tetragonal Co2 Sn1 Te1 Ti2 (space group #115) by DFT-HSE06 → computed minimum vertical gap between the valence and conduction bands 1.32 eV
monoclinic O5 Sb2 Ti1 (space group #11) by DFT-HSE06 → computed minimum vertical gap between the valence and conduction bands 4.25 eV, computed band gap including spin-orbit coupling 4.25 eV, crystallographic density D_x 3.88 g/cm3, formation energy ΔE_cp relative to the most competing phases 37 meV/atom
cubic F1 Po1 Tb1 (space group #198) by DFT-HSE06 (remark: 4f levels left out) → computed minimum vertical gap between the valence and conduction bands 2.92 eV
trigonal K1 O6 Ta1 W1 (space group #143) by r²SCANh → computed minimum vertical gap between the valence and conduction bands 5.20 eV, computed band gap including spin-orbit coupling 5.07 eV, crystallographic density D_x 5.92 g/cm3, formation energy ΔE_cp relative to the most competing phases 62 meV/atom
BiIrTe (space group P213) by DFT-HSE06 → computed minimum vertical gap between the valence and conduction bands 1.25 eV
OsIr2ZnGa2Ge2 (space group Pnn2) by DFT-HSE06 → computed minimum vertical gap between the valence and conduction bands 0.41 eV
rhombohedral Hf1 Lu1 N3 Zn1 (space group #160) by DFT-HSE06 → computed minimum vertical gap between the valence and conduction bands 3.23 eV
trigonal C4 O1 Si4 (space group #164) by DFT-HSE06 → computed minimum vertical gap between the valence and conduction bands 4.12 eV
CsHgScSe3 (space group Cmcm) by HSEsol → computed minimum vertical gap between the valence and conduction bands 2.23 eV, computed band gap including spin-orbit coupling 2.13 eV, crystallographic density D_x 5.92 g/cm3, formation energy ΔE_cp relative to the most competing phases 29 meV/atom
tetragonal As2 Cd1 (space group #92) by DFT-HSE06 → computed minimum vertical gap between the valence and conduction bands 1.55 eV
rhombohedral Cd1 Ge8 S1 (space group #160) by DFT-HSE06 → computed minimum vertical gap between the valence and conduction bands 0.46 eV
NiSO4 (space group Cmcm) by DFT-HSE06 → computed minimum vertical gap between the valence and conduction bands 5.28 eV
trigonal Al2 Bi1 Mg1 Sb1 Te1 (space group #156) by DFT-HSE06 → computed minimum vertical gap between the valence and conduction bands 1.20 eV
cubic Al1 Ba2 O6 Ta1 (space group #225) by DFT-HSE06 → computed minimum vertical gap between the valence and conduction bands 5.23 eV, computed band gap including spin-orbit coupling 5.14 eV, crystallographic density D_x 7.62 g/cm3, formation energy ΔE_cp relative to the most competing phases 18 meV/atom
tetragonal Ca1 K2 Te2 (space group #142) by DFT-HSE06 → computed minimum vertical gap between the valence and conduction bands 3.16 eV
tetragonal Be5 Ni1 Te6 (space group #131) by DFT-HSE06 → computed minimum vertical gap between the valence and conduction bands 2.10 eV
cubic K1 O3 Ta1 (space group #221) by DFT-HSE06 → computed minimum vertical gap between the valence and conduction bands 4.23 eV; vs measured: smallest direct gap = 4.15 eV (295 K, spectroscopic ellipsometry)
cubic As4 Sn3 (space group #215) by DFT-HSE06 → computed minimum vertical gap between the valence and conduction bands 1.12 eV, crystallographic density D_x 5.55 g/cm3, formation energy ΔE_cp relative to the most competing phases 10 meV/atom
orthorhombic Ca6 Ge1 S12 Sn2 Sr3 (space group #25) by DFT-HSE06 → computed minimum vertical gap between the valence and conduction bands 1.12 eV
hexagonal As2 Cu1 Rb5 (space group #194) by DFT-HSE06 → computed minimum vertical gap between the valence and conduction bands 0.90 eV
orthorhombic S1 Se1 Si1 (space group #33) by DFT-HSE06 → computed minimum vertical gap between the valence and conduction bands 3.62 eV
monoclinic Hf2 O9 Ta2 (space group #15) by DFT-HSE06 → computed minimum vertical gap between the valence and conduction bands 5.01 eV, computed band gap including spin-orbit coupling 4.88 eV
orthorhombic Cu2 S2 Se2 Sn1 Zn1 (space group #42) by DFT-HSE06 → computed minimum vertical gap between the valence and conduction bands 0.84 eV
ScInSb2B3N3Te6 (space group P3) by DFT-HSE06 → computed minimum vertical gap between the valence and conduction bands 0.89 eV
tetragonal Co2 Nb1 Sb2 Y1 (space group #115) by DFT-HSE06 → computed minimum vertical gap between the valence and conduction bands 1.77 eV
monoclinic B5 O26 P6 Pt1 V1 (space group #3) by DFT-HSE06 → computed minimum vertical gap between the valence and conduction bands 2.17 eV
trigonal B22 P3 S4 (space group #164) by DFT-HSE06 → computed minimum vertical gap between the valence and conduction bands 2.04 eV
α-FeO(OH) by DFT-HSE06 → computed minimum vertical gap between the valence and conduction bands 3.34 eV
rhombohedral Hf1 O3 Pb1 (space group #148) by DFT-HSE06 → computed minimum vertical gap between the valence and conduction bands 4.85 eV, crystallographic density D_x 7.37 g/cm3, formation energy ΔE_cp relative to the most competing phases 35 meV/atom; vs measured: Hf1 O3 Pb1 (perovskite, Pbam): band gap = 3.4 eV (optical measurement)
rhombohedral Hf1 O6 Te2 (space group #148) by r²SCAN+rVV10 → computed minimum vertical gap between the valence and conduction bands 4.09 eV
rhombohedral Ag2 O3 Pd1 (space group #155) by DFT-HSE06 → computed minimum vertical gap between the valence and conduction bands 1.49 eV
NiAs-type MnO (space group P63/mmc) by r²SCAN+U → computed minimum vertical gap between the valence and conduction bands 2.70 eV